1. InGaAl2N4 (space group P2221), 2 + 2 superlattice: PBE average bond length from In to its 4 closest atoms 2.147 Å
2. orthorhombic PdFePtNi (space group Pmmm, no. 47): revPBE calculated band gap E$_{g}$ 0.00 eV
3. tetragonal Mn$_{2}$NiCuSb$_{2}$ (space group P$\bar{4}$m2, no. 115): SCAN magnetic moment 1.49 μB per atom
4. rock-salt titanium nitride: vdW-DF-cx electronic DOS in a window of about ±0.4 eV centered on the Fermi energy 0.415 states/eV per atom
5. monoclinic ordered RhSi$_{0.5}$Ge$_{0.5}$ (space group P2$_{1}$/c, no. 14), 2/2 superlattice: SevenNet-0 (machine-learned potential) G$_{VRH}$ 32.60 GPa, Hill-averaged Young's modulus 90.36 GPa, Voigt-Reuss-Hill Poisson ratio ν$_{VRH}$ 0.386, longitudinal sound speed in the polycrystalline material 4.515 km/s, shear sound speed (polycrystalline) 1.945 km/s, Debye temperature (elastic) 266.7 K
6. PdPtGeSi (space group Pmc21), 1 + 1 superlattice: r2SCAN calculated band gap E$_{g}$ 0.00 eV
7. ZrSeTe, freestanding sheet, bilayer, 180° twist, Se on top of Zr: PBE+D3(BJ) electronic DOS in a window of about ±0.2 eV centered on the Fermi energy 0.264 states/eV per atom, bilayer binding energy 0.437 J/m2
8. indium monotelluride (InTe), freestanding sheet, double layer, interlayer rotation 180°, Te–Te eclipsed across the interface: r2SCAN+rVV10 calculated lowest direct band-gap energy E$_{dir}$ 1.671 eV
9. L10 NiPd (space group P4/mmm, no. 123), 1/1 superlattice: revPBE magnetic moment 0.53 μB per atom
10. cubic ordered SrTe$_{0.25}$Se$_{0.75}$ (space group Pm$\bar{3}$m, no. 221): PBE V/N 33.0 Å^3/atom
11. CoPd (space group R-3m), 1 + 1 superlattice: r2SCAN magnetic moment 1.14 μB per atom [lab value: CoPd (alloy, Fm-3m): saturation moment per atom 1.165 μB (magnetic induction)]
12. paraelectric antimony sulfoiodide (space group Pnma, no. 62): PET-OMat-S+D3(BJ) (machine-learned potential) V/N 28.9 Å^3/atom [lab value: volume 29.49 Å³/atom (diffraction)]
13. CuAu-ordered Al$_{0.5}$Ga$_{0.5}$N (space group P$\bar{4}$m2, no. 115), 1/1 superlattice: PBEsol+D3(BJ) calculated band gap E$_{g}$ 2.93 eV
14. NbMo3 (space group R-3m): WC electronic DOS in a window of about ±0.4 eV centered on the Fermi energy 0.544 states/eV per atom
15. orthorhombic ordered Ta$_{0.5}$Nb$_{0.5}$Ga$_{3}$ (space group Cmmm, no. 65), 1/1 superlattice: r2SCAN calculated band gap E$_{g}$ 0.00 eV
16. orthorhombic thallium lead iodide (TlPbI$_{3}$) (space group Cmcm, no. 63): PBEsol m$_{e}$* 0.32 m_0
17. Li2Cu2TiS4 (space group Cm), 2 + 2 superlattice: r2SCAN m$_{e}$* 1.46 m_0
18. tetragonal ordered MnCoSb$_{0.5}$As$_{0.5}$ (space group P$\bar{4}$m2, no. 115), 1/1 superlattice: PBE V/N 15.3 Å^3/atom
19. orthorhombic ordered PtGe$_{0.5}$Si$_{0.5}$ (space group Pmn2$_{1}$, no. 31): PBEsol (remark: doubtful: it includes the strain energy of another functional's geometry) formation enthalpy -0.56 eV/atom
20. trigonal ordered RbAu$_{3}$PI$_{0.5}$Br$_{0.5}$ (space group P3m1, no. 156), 1/1 superlattice: PBEsol bulk modulus 14 GPa
21. MoTe2, sheet, two layers, turned 180°, Te over a hollow: LDA electron affinity 4.05 eV
22. hexagonal NbWS$_{4}$ (space group P$\bar{6}$m2, no. 187): PBE+D3(BJ) V/N 18.0 Å^3/atom
23. tin ditelluride (SnTe$_{2}$), freestanding sheet: PBE+D3 work function 4.82 eV
24. Ba2TeSe (space group P4/mmm), 3 + 3 superlattice: PBEsol mass density 5.128 g/cm^3, average nearest-neighbor distance ⟨d$_{NN}$⟩ 3.313 Å, unit-cell parameter a 4.800 Å, cell length c 20.29 Å, average bond length from Te to its 6 closest atoms 3.425 Å, average bond length from Se to its 6 closest atoms 3.355 Å
25. orthorhombic hafnium silicate (HfSiO$_{4}$) (space group Cmmm, no. 65): GW (G0W0@PBE) calculated band gap E$_{g}$ 3.57 eV [lab value: HfSiO4 (amorphous): band gap 6.0 eV]
26. BiSbS$_{3}$, freestanding sheet, two monolayers in the same orientation, sulfur above sulfur: r2SCAN+D3(BJ) (remark: doubtful) VBM depth below vacuum 6.24 eV
27. SnO2, sheet: PBE+D3(BJ) VBM depth below vacuum 8.36 eV
28. rhombohedral Bi$_{2}$ScAlO$_{6}$ (space group R3, no. 146), 1/1 superlattice: RPBE m$_{e}$* 0.56 m_0
29. SnBiSbTe$_{4}$, freestanding sheet, parallel-stacked bilayer with Te directly above non-interfacial Te: WC (remark: doubtful) electron affinity 4.48 eV
30. tin disulfide (SnS$_{2}$), freestanding sheet, double layer, interlayer rotation 180°, S–S eclipsed across the interface: PBE+D3(BJ) bilayer binding energy 0.185 J/m2
31. orthorhombic LiSbSe$_{2}$ (space group Pmmn, no. 59): revTPSS (remark: doubtful: the gap is so narrow that the bands may be inverted) m$_{e}$* 0.05 m_0
32. MgCdZn2O4 (space group Pm), 1 + 1 superlattice: mBJ m$_{e}$* 0.36 m_0